Calculated properties

[PET-OMat-S (machine-learned potential)] L12 Pt3Sn in Pm-3m, (001)-plane biaxial strain: -1%: volume = 17 Å³ per atom; vs observed: unstrained Pt3Sn (Pm-3m): volume 16.00 Å³/atom (diffraction)
[PBEsol] V3Ge in P4/mmm: volume = 13 Å³ per atom; vs observed: V3Ge (Pm-3n): volume 13.61 Å³/atom (diffraction)
[r²SCAN] CsNaS2 in Imm2: volume = 38 Å³ per atom
[HSE06] Al2PSb in R3m: volume = 25 Å³ per atom
[PET-OMAD-S+D3(BJ) (machine-learned potential)] SiBr4 in I-42m, at 4 GPa: volume = 25 Å³ per atom; vs observed: SiBr4 (P21/c) at ambient pressure: volume 33.91 Å³/atom (147 K, diffraction)
[MACE-MPA-0 (machine-learned potential)] MgVN2 in R-3m: volume = 9 Å³ per atom
[PBEsol] ScBiSbInO6 in R3: volume = 14 Å³ per atom
[PBEsol] Na3PS4 in Pmn21: volume = 26 Å³ per atom; vs observed: Na3PS4 (P-421c): volume 21.44 Å³/atom (300 K, diffraction)
[PBEsol] Sr2CdO3 in P-3m1: volume = 15 Å³ per atom
[EAM (force field)] TiTa4Mo in C2/m, -0.75% axial strain in the [100] direction: volume = 17 Å³ per atom
[MS-PBEl] ScAuGe in P63mc, +1% uniaxial strain along [11-20]: volume = 19 Å³ per atom; vs observed: unstrained ScAuGe (P63mc): volume 18.34 Å³/atom (diffraction)
[MS1] YLiGa in P63/mmc, 4 GPa: volume = 20 Å³ per atom
[PBEsol] CaCu2SiS4 in I-42m: volume = 19 Å³ per atom
[PBEsol] SrAg in Pm-3m: volume = 28 Å³ per atom; vs observed: SrAg (Pnma): volume 31.59 Å³/atom (diffraction)
[HSE06] CoPS in Pmn21: volume = 13 Å³ per atom
[r²SCAN+rVV10] SnSiO4 in P2/c: volume = 10 Å³ per atom